Relaxed structures from a DFT study of interstitial Mo in ZrO2 (P21/c)

They can include metastable forms and reference structures, such as a clean host or a free molecule. Learned potentials proposed many of the starting structures, and made any amorphous part.

A periodic cell (MoO96Zr48, charge -2), relaxed in r2SCAN with forces of up to 0.20 eV/Å left:
145
Lattice="-4.2916 10.4506 -5.2504 -4.2916 -10.4506 -5.2504 -6.8758 0 10.5295" pbc="T T T"
Zr -7.831 0.206 -8.933
O -8.851 -1.374 -7.744
O -6.931 -4.352 -7.069
O -7.012 0.81 -6.986
Zr -10.369 -0.205 -6.753
Zr -8.113 -2.83 -6.36
Zr -8.111 2.401 -6.368
O -6.353 3.472 -6.11
O -6.395 -1.764 -6.041
O -4.612 -9.177 -5.374
O -4.547 -3.92 -5.376
O -4.542 1.283 -5.368
O -4.554 6.497 -5.363
O -9.691 1.268 -5.344
O -9.202 -1.261 -5.164
O -7.378 -3.48 -4.413
O -7.365 1.791 -4.419
O -7.383 6.992 -4.408
Zr -5.61 -7.608 -4.158
Zr -10.759 -2.403 -4.153
Zr -5.632 -2.387 -4.152
Zr -5.611 2.839 -4.162
Zr -5.644 8.055 -4.154
Zr -8.521 0.222 -3.755
Zr -3.365 5.472 -3.751
Zr -8.54 -5.028 -3.723
Zr -3.402 -4.969 -3.726
Zr -3.398 0.226 -3.738
Zr -8.543 5.44 -3.727
O -6.801 -6.101 -3.452
O -11.93 -0.84 -3.475
O -6.772 -0.829 -3.475
O -6.792 4.384 -3.47
O -10.082 1.337 -2.753
O -5.09 -9.044 -2.677
O -10.129 -3.917 -2.743
O -4.982 -3.868 -2.733
O -4.961 1.355 -2.743
O -4.963 6.563 -2.749
O -9.535 -1.415 -2.603
O -4.461 -6.539 -2.524
O -4.471 -1.337 -2.517
O -9.621 3.882 -2.523
O -4.477 3.883 -2.518
O -7.779 -4.427 -1.809
O -2.668 -4.343 -1.766
O -7.779 0.847 -1.811
O -2.644 0.873 -1.81
O -7.797 6.087 -1.788
Zr -11.095 -0.284 -1.552
Zr -6.047 -5.465 -1.52
Zr -6.053 -0.22 -1.524
O -12.936 0.754 -1.528
Zr -6.044 5.012 -1.535
Zr -8.943 -2.871 -1.13
Zr -3.844 -2.817 -1.092
Zr -8.948 2.4 -1.106
Zr -3.812 2.404 -1.101
Zr -8.977 7.628 -1.091
O -12.264 -1.97 -1.002
O -7.148 -1.819 -0.876
O -7.236 -7.003 -0.806
O -2.115 -1.737 -0.827
O -7.204 3.475 -0.842
O -2.093 3.497 -0.84
O -7.24 8.688 -0.819
O -10.519 1.374 -0.169
O -10.507 -4.003 -0.109
O -5.386 -3.98 -0.106
O -5.394 1.268 -0.113
O -5.397 6.496 -0.12
O -9.787 -1.363 0.01
O -10.066 -6.515 0.144
O -4.907 -6.502 0.112
O -4.903 -1.257 0.132
O -10.002 4.035 0.086
O -4.909 3.96 0.115
Mo -12.24 0.522 0.716
O -13.371 -3.47 0.81
O -8.177 -3.532 0.81
O -8.213 1.748 0.806
O -3.085 1.767 0.833
O -8.248 -8.692 0.911
O -8.229 6.988 0.851
Zr -11.58 -2.299 0.995
Zr -6.485 -7.627 1.12
Zr -6.496 -2.394 1.101
O -13.672 2.12 1.07
Zr -6.504 2.82 1.102
Zr -11.642 2.997 1.126
Zr -9.405 -4.997 1.545
Zr -9.472 0.18 1.483
Zr -4.256 0.231 1.534
Zr -9.395 5.458 1.541
O -7.654 -6.087 1.821
O -7.673 -0.902 1.813
O -2.524 -0.839 1.8
O -7.657 4.362 1.801
O -12.787 4.552 1.83
O -13.022 -1.026 1.937
O -10.952 -3.868 2.526
O -5.815 -3.875 2.521
O -11.1 1.315 2.477
O -5.844 1.344 2.524
O -10.966 6.599 2.539
O -10.487 -6.579 2.773
O -10.491 -1.343 2.765
O -5.347 -1.342 2.759
O -10.486 3.888 2.775
O -5.343 3.859 2.758
O -10.486 9.115 2.757
O -8.69 0.874 3.43
O -8.632 -4.33 3.465
O -3.549 0.843 3.494
O -8.694 5.995 3.484
Zr -12.057 -5.42 3.73
Zr -6.899 -5.418 3.725
Zr -12.106 -0.24 3.728
Zr -6.946 -0.212 3.718
Zr -6.923 4.993 3.748
Zr -12.076 5.044 3.763
Zr -9.849 -2.814 4.15
Zr -9.834 2.389 4.161
Zr -4.7 2.39 4.184
Zr -9.803 7.615 4.168
Zr -9.83 -8.041 4.259
O -8.1 -6.924 4.441
O -8.099 -1.729 4.449
O -8.084 3.439 4.449
O -6.273 -3.915 5.152
O -6.264 1.255 5.167
O -10.966 -6.419 5.364
O -10.939 -1.248 5.377
O -5.768 -1.247 5.39
O -10.913 3.969 5.388
O -10.975 9.16 5.366
O -9.12 -3.412 6.109
O -9.085 1.749 6.093
Zr -7.356 -2.381 6.371
Zr -7.331 2.816 6.393
Zr -5.107 0.185 6.823
O -8.521 -0.841 7.073
O -8.513 4.363 7.06
O -6.641 1.337 7.813
Zr -7.78 -0.219 9.009

A periodic cell (MoO48Zr24, charge -2), relaxed in r2SCAN with forces of up to 0.23 eV/Å left:
73
Lattice="6.0144 -5.2253 -5.2696 6.0144 5.2253 -5.2696 3.4302 0 10.5104" pbc="T T T"
O 8.459 0.824 -7.058
Zr 10.183 -0.244 -6.719
Zr 7.319 2.388 -6.408
Zr 7.276 -2.936 -6.271
O 9.004 -1.775 -6.126
O 10.89 1.263 -5.342
O 11.399 -1.274 -5.175
O 6.212 -1.243 -5.201
O 6.229 3.927 -5.141
O 8.12 1.767 -4.507
Zr 9.738 -2.654 -4.353
O 7.757 -3.316 -4.23
Zr 7.007 0.185 -3.809
Zr 12.039 0.182 -3.756
Zr 6.635 -4.995 -3.56
O 8.719 -0.878 -3.518
O 5.434 1.367 -2.851
O 10.489 1.377 -2.771
O 5.154 -3.803 -2.619
O 5.905 -1.348 -2.574
O 11.048 -1.309 -2.502
O 5.717 3.868 -2.477
O 2.577 0.927 -2.016
O 7.713 0.864 -1.878
O 12.804 0.861 -1.825
O 7.589 -4.399 -1.741
Zr 9.426 -0.261 -1.596
Zr 14.575 -0.194 -1.552
Zr 4.397 -0.091 -1.641
Zr 6.593 2.434 -1.163
Zr 6.456 -2.808 -1.086
O 8.241 -1.769 -0.854
O 3.102 -1.736 -0.903
O 8.28 3.503 -0.825
O 10.054 1.245 -0.161
O 5.189 1.336 -0.217
Mo 2.394 0.105 -0.033
O 5.491 -1.285 0.074
O 10.558 -1.283 0.082
O 7.22 -3.475 0.832
O 7.327 1.748 0.807
O 12.296 1.813 0.831
Zr 8.968 -2.402 1.082
Zr 3.836 -2.349 1.056
Zr 9.004 2.844 1.086
Zr 6.079 0.234 1.478
Zr 11.191 0.203 1.487
O 7.775 -0.877 1.768
O 12.952 -0.833 1.759
O 7.806 4.364 1.778
O 2.459 -0.941 1.874
O 9.6 -3.919 2.493
O 4.484 1.341 2.51
O 9.623 1.347 2.478
O 10.092 -1.358 2.677
O 4.927 -1.314 2.684
O 10.148 3.879 2.689
O 6.805 0.867 3.403
Zr 3.384 -0.184 3.704
Zr 8.544 -0.239 3.689
Zr 5.613 -2.84 4.125
Zr 5.631 2.415 4.095
O 7.326 -1.735 4.388
O 7.388 3.453 4.382
O 4.031 1.278 5.116
O 9.205 1.263 5.078
O 8.906 -3.953 5.213
O 4.549 -1.25 5.315
O 6.368 1.758 6.002
Zr 8.084 -2.371 6.347
Zr 8.081 2.82 6.311
Zr 5.196 0.228 6.712
O 6.961 -0.808 6.985

A periodic cell (MoO48Zr24, charge -1, atomic moments summing to 0.9 μB), relaxed in r2SCAN with forces of up to 0.28 eV/Å left:
73
Lattice="6.0144 -5.2253 -5.2696 6.0144 5.2253 -5.2696 3.4302 0 10.5104" pbc="T T T"
O 8.616 0.924 -7.115
Zr 10.3 -0.198 -6.805
Zr 7.372 -2.822 -6.407
Zr 7.398 2.398 -6.361
O 9.065 -1.695 -6.1
O 10.957 1.302 -5.433
O 11.366 -1.265 -5.175
O 6.306 -1.24 -5.166
O 6.289 3.953 -5.155
O 8.152 -3.513 -4.529
O 8.176 1.724 -4.489
Zr 9.822 -2.363 -4.194
Zr 6.946 0.262 -3.758
Zr 12.024 0.187 -3.711
O 8.641 -0.862 -3.457
O 5.383 -3.864 -2.782
O 5.375 1.371 -2.764
O 10.469 1.405 -2.751
O 5.874 -1.319 -2.542
O 10.919 -1.326 -2.514
O 5.87 3.923 -2.522
O 7.775 -4.211 -1.939
O 2.529 0.908 -1.868
O 7.737 1.003 -1.881
O 12.838 0.831 -1.825
Zr 4.277 -0.188 -1.577
Zr 9.429 -0.154 -1.549
Zr 6.525 -2.792 -1.136
Zr 6.524 2.449 -1.101
O 3.105 -1.693 -0.826
O 8.227 -1.644 -0.825
O 8.15 3.785 -0.67
O 4.956 1.323 -0.176
O 10.112 1.31 -0.142
O 5.431 -1.198 0.041
O 10.611 -1.187 0.076
O 7.346 1.719 0.698
O 12.452 1.756 0.758
O 7.157 -3.267 0.9
Zr 3.894 -2.368 1.049
Zr 9.02 -2.24 1.069
Zr 9.108 2.838 1.078
Zr 6.129 0.277 1.448
Zr 0.918 0.234 1.492
Zr 11.281 0.264 1.493
O 2.63 -0.924 1.807
O 12.972 -0.868 1.811
O 7.866 -0.744 1.787
O 7.554 4.026 1.983
O 9.571 -3.839 2.398
O 4.563 1.38 2.424
O 9.719 1.34 2.525
O 5.064 -1.323 2.621
O 10.171 -1.312 2.719
O 10.248 3.844 2.768
O 6.857 0.924 3.404
Zr 3.507 -0.162 3.581
Zr 8.568 4.971 3.638
Zr 8.583 -0.175 3.711
Zr 5.687 -2.804 4.082
Zr 5.682 2.436 4.137
O 7.455 -1.753 4.361
O 7.368 3.517 4.504
O 9.247 -3.949 5.094
O 9.232 1.291 5.135
O 4.058 1.365 5.057
O 4.735 -1.297 5.216
Mo 2.499 0.22 6.034
O 6.394 1.746 6.039
Zr 8.162 -2.38 6.31
Zr 8.122 2.848 6.347
Zr 5.193 0.178 6.74
O 6.979 -0.887 7.039

A periodic cell (MoO48Zr24, charge -1, atomic moments summing to 0.9 μB), relaxed in r2SCAN with forces of up to 0.40 eV/Å left:
73
Lattice="6.0144 -5.2253 -5.2696 6.0144 5.2253 -5.2696 3.4302 0 10.5104" pbc="T T T"
O 8.491 0.886 -7.108
Zr 10.216 -0.178 -6.813
Zr 7.346 -2.852 -6.406
O 9.071 -1.721 -6.101
O 10.889 1.284 -5.425
O 11.406 -1.256 -5.181
O 6.259 -1.219 -5.165
O 6.226 3.975 -5.157
O 8.101 -3.474 -4.472
O 7.997 1.756 -4.507
Zr 9.81 -2.369 -4.196
Zr 9.787 2.836 -4.244
Zr 6.896 0.23 -3.754
Zr 12.066 0.22 -3.769
O 8.592 -0.846 -3.483
O 5.314 -3.87 -2.774
O 10.444 1.343 -2.82
O 5.337 1.382 -2.793
O 10.883 -1.317 -2.572
O 5.828 -1.34 -2.54
O 5.804 3.897 -2.521
O 12.8 0.832 -1.881
O 2.554 0.92 -1.858
O 7.639 -4.356 -1.842
O 7.616 0.88 -1.791
Zr 4.249 -0.205 -1.569
Zr 9.362 -0.193 -1.566
Zr 6.472 -2.819 -1.135
Zr 6.464 2.451 -1.118
O 8.207 -1.754 -0.876
O 3.043 -1.699 -0.874
O 8.218 3.486 -0.891
O 10.081 1.287 -0.211
O 4.945 1.299 -0.134
O 5.365 -1.242 0.067
O 10.459 -1.23 0.087
O 7.168 -3.421 0.8
O 12.365 1.766 0.773
O 7.266 1.819 0.998
Zr 9.108 2.892 0.959
Zr 8.943 -2.412 1.075
Zr 0.879 0.24 1.5
Zr 6.017 0.212 1.539
Zr 11.207 0.224 1.474
O 7.822 4.443 1.686
O 2.595 -0.872 1.763
O 7.764 -0.859 1.76
O 12.943 -0.822 1.785
O 9.648 1.284 2.392
O 9.638 -3.872 2.48
O 4.39 1.349 2.465
O 4.919 -1.386 2.632
O 10.368 3.988 2.569
O 10.142 -1.39 2.683
Mo 7.918 2.185 3.178
O 6.528 0.568 3.622
Zr 8.604 4.946 3.601
Zr 8.521 -0.342 3.687
Zr 3.395 -0.207 3.66
Zr 5.639 -2.856 4.058
Zr 10.682 2.466 4.051
Zr 5.458 2.431 4.165
O 7.421 -1.913 4.362
O 7.166 3.633 4.472
O 8.984 1.373 4.963
O 9.232 -3.959 5.114
O 3.916 1.25 5.149
O 4.63 -1.211 5.216
O 6.309 1.867 6.077
Zr 8.096 -2.41 6.313
Zr 8.07 2.881 6.348
Zr 5.224 0.249 6.689
O 7.013 -0.791 6.957

A periodic cell (MoO48Zr24, charge -1, net moment 1 μB), relaxed in HSE06 with forces of up to 0.19 eV/Å left:
73
Lattice="6.0144 -5.2253 -5.2696 6.0144 5.2253 -5.2696 3.4302 0 10.5104" pbc="T T T"
O 8.505 0.886 -7.076
Zr 10.234 -0.208 -6.767
Zr 7.347 2.422 -6.352
Zr 7.336 -2.869 -6.299
O 9.064 -1.732 -6.05
O 10.949 1.265 -5.368
O 6.245 -1.254 -5.215
O 11.427 -1.243 -5.151
O 6.079 3.867 -5.128
O 8.14 1.787 -4.498
O 7.984 -3.276 -4.271
Zr 9.853 -2.339 -4.157
Zr 6.998 0.237 -3.826
Zr 12.088 0.235 -3.74
O 8.747 -0.748 -3.494
O 5.44 1.333 -2.83
O 5.239 -3.855 -2.699
O 5.982 -1.413 -2.653
O 10.551 1.374 -2.746
O 10.989 -1.344 -2.524
O 5.729 3.839 -2.471
O 7.638 -4.434 -1.797
O 2.702 0.948 -1.834
O 7.677 0.859 -1.835
O 12.847 0.877 -1.838
Zr 4.481 -0.243 -1.743
Zr 9.412 -0.207 -1.545
Zr 14.556 -0.234 -1.53
Zr 6.527 -2.859 -1.142
Zr 6.511 2.388 -1.105
O 8.302 -1.797 -0.88
O 3.109 -1.676 -0.84
O 8.228 3.464 -0.81
O 4.921 1.274 -0.147
O 10.061 1.263 -0.137
O 5.618 -1.334 0.004
O 10.555 -1.272 0.109
Mo 2.889 0.237 0.183
O 7.286 -3.516 0.797
O 7.231 1.738 0.798
O 12.37 1.737 0.782
Zr 3.911 -2.333 1.023
Zr 8.989 -2.401 1.084
Zr 8.956 2.817 1.094
Zr 6.014 0.186 1.481
Zr 11.202 0.217 1.514
Zr 0.74 0.143 1.57
O 7.789 -0.89 1.772
O 12.91 -0.878 1.814
O 7.804 4.337 1.826
O 2.512 -0.972 1.879
O 9.689 -3.92 2.531
O 9.633 1.349 2.482
O 4.461 1.351 2.508
O 10.101 -1.372 2.715
O 4.955 -1.318 2.717
O 10.138 3.884 2.746
O 6.804 0.872 3.392
Zr 3.367 -0.228 3.732
Zr 8.533 -0.228 3.68
Zr 5.631 -2.84 4.148
Zr 5.614 2.37 4.132
O 7.338 -1.733 4.409
O 7.292 3.481 4.429
O 9.07 -3.934 5.146
O 4.052 1.239 5.149
O 9.227 1.254 5.087
O 4.521 -1.275 5.377
O 6.364 1.683 6.03
Zr 8.138 -2.426 6.306
Zr 8.039 2.806 6.352
Zr 5.199 0.188 6.789
O 6.95 -0.899 7.021

A periodic cell (MoO48Zr24, charge -2), relaxed in HSE06 with forces of up to 0.11 eV/Å left:
73
Lattice="6.0144 -5.2253 -5.2696 6.0144 5.2253 -5.2696 3.4302 0 10.5104" pbc="T T T"
O 8.506 0.881 -7.078
Zr 10.231 -0.217 -6.754
Zr 7.356 2.421 -6.357
Zr 7.382 -2.91 -6.252
O 9.056 -1.715 -6.032
O 10.949 1.264 -5.369
O 6.236 -1.251 -5.218
O 11.427 -1.25 -5.145
O 6.104 3.87 -5.129
O 8.148 1.787 -4.505
O 7.959 -3.269 -4.222
Zr 9.842 -2.39 -4.134
Zr 7.01 0.233 -3.839
Zr 6.746 -5.066 -3.7
Zr 12.074 0.228 -3.737
O 8.747 -0.756 -3.49
O 5.451 1.334 -2.844
O 10.548 1.382 -2.75
O 5.234 -3.854 -2.692
O 5.989 -1.419 -2.664
O 10.997 -1.319 -2.513
O 5.727 3.844 -2.469
O 2.696 0.919 -1.871
O 7.64 -4.433 -1.803
Zr 4.479 -0.247 -1.768
O 7.679 0.86 -1.844
O 12.846 0.874 -1.837
Zr 9.412 -0.214 -1.551
Zr 14.568 -0.226 -1.536
Zr 6.522 -2.858 -1.14
Zr 6.513 2.388 -1.105
O 8.306 -1.803 -0.88
O 3.12 -1.689 -0.855
O 8.224 3.472 -0.822
O 4.879 1.302 -0.18
O 10.055 1.257 -0.14
O 5.631 -1.333 -0.017
O 10.555 -1.273 0.111
Mo 2.936 0.265 0.178
O 7.279 -3.523 0.796
O 7.214 1.743 0.783
O 12.365 1.733 0.785
Zr 3.917 -2.301 1.014
Zr 8.98 -2.4 1.097
Zr 8.944 2.819 1.08
Zr 5.944 0.196 1.48
Zr 11.197 0.208 1.519
O 7.765 -0.904 1.771
O 12.915 -0.884 1.818
O 7.8 4.333 1.825
O 2.472 -0.986 1.86
O 9.675 -3.927 2.542
O 9.635 1.352 2.472
O 4.522 1.425 2.627
O 10.103 -1.365 2.699
O 4.956 -1.329 2.735
O 10.139 3.881 2.737
O 6.821 0.875 3.403
Zr 3.37 -0.212 3.688
Zr 8.526 -0.237 3.662
Zr 5.625 -2.844 4.151
Zr 5.629 2.382 4.161
O 7.337 -1.746 4.404
O 7.316 3.493 4.435
O 9.237 1.256 5.077
O 9.052 -3.951 5.163
O 4.052 1.233 5.178
O 4.515 -1.281 5.368
O 6.385 1.682 6.037
Zr 8.141 -2.426 6.297
Zr 8.057 2.809 6.349
Zr 5.188 0.192 6.785
O 6.949 -0.907 7.001

A periodic cell (MoO48Zr24, charge -1, net moment 1 μB), relaxed in DD-RSH-CAM with forces of up to 0.24 eV/Å left:
73
Lattice="6.0144 -5.2253 -5.2696 6.0144 5.2253 -5.2696 3.4302 0 10.5104" pbc="T T T"
O 8.516 0.901 -7.1
Zr 10.228 -0.21 -6.765
Zr 7.352 2.416 -6.354
Zr 7.335 -2.861 -6.305
O 9.055 -1.715 -6.032
O 10.966 1.264 -5.376
O 6.232 -1.256 -5.206
O 11.41 -1.247 -5.134
O 6.062 3.867 -5.117
O 8.151 1.77 -4.516
O 7.993 -3.288 -4.305
Zr 9.845 -2.336 -4.152
Zr 7 0.239 -3.828
Zr 12.098 0.236 -3.74
O 8.727 -0.773 -3.467
O 5.446 1.327 -2.837
O 10.572 1.372 -2.759
O 5.247 -3.858 -2.704
O 5.967 -1.409 -2.644
O 10.969 -1.343 -2.511
O 5.719 3.841 -2.461
O 7.693 0.89 -1.863
O 12.868 0.902 -1.863
O 7.657 -4.406 -1.825
O 2.706 0.962 -1.842
Zr 4.47 -0.243 -1.74
Zr 9.406 -0.207 -1.542
Zr 14.554 -0.236 -1.527
Zr 6.527 -2.857 -1.141
Zr 6.518 2.386 -1.104
O 8.282 -1.767 -0.851
O 3.111 -1.686 -0.833
O 8.209 3.495 -0.785
O 4.951 1.275 -0.156
O 10.077 1.267 -0.152
O 5.606 -1.343 0.02
O 10.538 -1.27 0.123
Mo 2.876 0.22 0.163
O 7.303 -3.543 0.771
O 7.255 1.711 0.771
O 12.385 1.714 0.757
Zr 3.909 -2.337 1.025
Zr 8.982 -2.398 1.084
Zr 8.954 2.82 1.095
Zr 6.021 0.189 1.482
Zr 11.208 0.22 1.511
Zr 0.742 0.143 1.577
O 7.771 -0.913 1.799
O 12.895 -0.902 1.841
O 2.514 -0.977 1.894
O 7.787 4.308 1.856
O 9.706 -3.923 2.516
O 4.474 1.347 2.493
O 9.649 1.345 2.469
O 10.082 -1.369 2.727
O 4.942 -1.312 2.728
O 10.126 3.884 2.756
O 6.819 0.899 3.369
Zr 3.36 -0.226 3.736
Zr 8.527 -0.231 3.682
Zr 5.638 -2.842 4.144
Zr 5.619 2.369 4.13
O 7.321 -1.707 4.435
O 7.271 3.508 4.46
O 9.079 -3.925 5.134
O 4.069 1.246 5.133
O 9.243 1.252 5.075
O 4.506 -1.276 5.39
O 6.382 1.66 6.011
Zr 8.136 -2.429 6.306
Zr 8.032 2.81 6.356
Zr 5.204 0.188 6.785
O 6.936 -0.916 7.044

A periodic cell (MoO48Zr24, charge -2), relaxed in DD-RSH-CAM with forces of up to 0.21 eV/Å left:
73
Lattice="6.0144 -5.2253 -5.2696 6.0144 5.2253 -5.2696 3.4302 0 10.5104" pbc="T T T"
O 8.516 0.896 -7.1
Zr 10.228 -0.218 -6.754
Zr 7.36 2.417 -6.359
Zr 7.385 -2.906 -6.257
O 9.05 -1.702 -6.015
O 10.965 1.261 -5.379
O 6.225 -1.253 -5.208
O 11.41 -1.252 -5.13
O 6.088 3.87 -5.119
O 8.157 1.772 -4.523
O 7.97 -3.276 -4.251
Zr 9.837 -2.38 -4.128
Zr 7.012 0.237 -3.842
Zr 6.752 -5.065 -3.698
Zr 12.082 0.231 -3.737
O 8.729 -0.774 -3.465
O 5.453 1.326 -2.849
O 10.57 1.381 -2.762
O 5.244 -3.858 -2.699
O 5.972 -1.414 -2.654
O 10.979 -1.311 -2.5
O 5.717 3.845 -2.46
O 2.701 0.932 -1.877
O 7.692 0.89 -1.87
O 12.868 0.901 -1.863
O 7.66 -4.407 -1.832
Zr 4.465 -0.248 -1.764
Zr 9.405 -0.212 -1.548
Zr 14.567 -0.228 -1.534
Zr 6.523 -2.858 -1.14
Zr 6.518 2.386 -1.104
O 8.289 -1.776 -0.854
O 3.12 -1.694 -0.842
O 8.205 3.499 -0.8
O 4.893 1.303 -0.183
O 10.069 1.26 -0.155
O 5.623 -1.346 -0.004
O 10.54 -1.273 0.124
Mo 2.945 0.255 0.176
O 7.298 -3.55 0.77
O 7.231 1.72 0.756
O 12.38 1.707 0.76
Zr 3.916 -2.301 1.013
Zr 8.975 -2.397 1.096
Zr 8.94 2.821 1.08
Zr 5.946 0.196 1.478
Zr 11.201 0.21 1.516
O 7.747 -0.927 1.796
O 12.898 -0.908 1.845
O 2.468 -0.996 1.871
O 7.784 4.306 1.853
O 9.692 -3.933 2.529
O 9.65 1.349 2.458
O 4.537 1.428 2.614
O 10.084 -1.364 2.71
O 4.943 -1.321 2.745
O 10.127 3.881 2.746
O 6.837 0.899 3.379
Zr 3.362 -0.213 3.687
Zr 8.52 -0.241 3.664
Zr 5.631 -2.846 4.147
Zr 5.633 2.38 4.158
O 7.32 -1.722 4.43
O 7.295 3.521 4.466
O 9.253 1.254 5.064
O 9.065 -3.942 5.15
O 4.07 1.237 5.165
O 4.501 -1.283 5.382
O 6.403 1.658 6.017
Zr 8.141 -2.431 6.295
Zr 8.049 2.814 6.354
Zr 5.193 0.192 6.782
O 6.935 -0.928 7.026
